Calculated properties

| Formula | Space group | System | Functional | Remark | Result | measured |
|---|---|---|---|---|---|---|
| NaCl-type potassium iodide | - | - | r2SCAN meta-GGA | - | bulk modulus 13 GPa | bulk modulus 11.6 GPa (275 K, isothermal) |
| CoLaPdSi$_2$ | I-4m2 | - | DFT (PBE) | doubtful: it includes the strain energy of another functional's geometry | energy of formation -0.74 eV per atom | - |
| Br$_4$Tl$_2$Zn | P2$_1$ | - | HSE06@PBE | - | calculated smallest direct gap 4.384 eV | - |
| tetragonal hafnium oxide | - | - | PW91 | - | calculated smallest direct gap 4.729 eV | HfO2 (monoclinic, P21/c): smallest direct gap 5.61 eV (powder, 300 K, diffuse reflectance) |
| Cs2Ge2Cl5Br | Cmmm | - | PET-OMAD-S (machine-learned potential) | - | energy of formation -1.37 eV per atom | - |
| zirconium dibromide | - | nanosheet | DFT-LDA | - | electron affinity 3.88 eV | - |
| tantalum phosphide | P-62m | - | PW91 | doubtful: it includes the strain energy of another functional's geometry | energy of formation -0.37 eV per atom | - |
| TiHfO4 | Cmmm | +1.6% biaxial strain in the (001) plane | DFT (PBEsol) | - | mean electron mass 0.96 electron masses | - |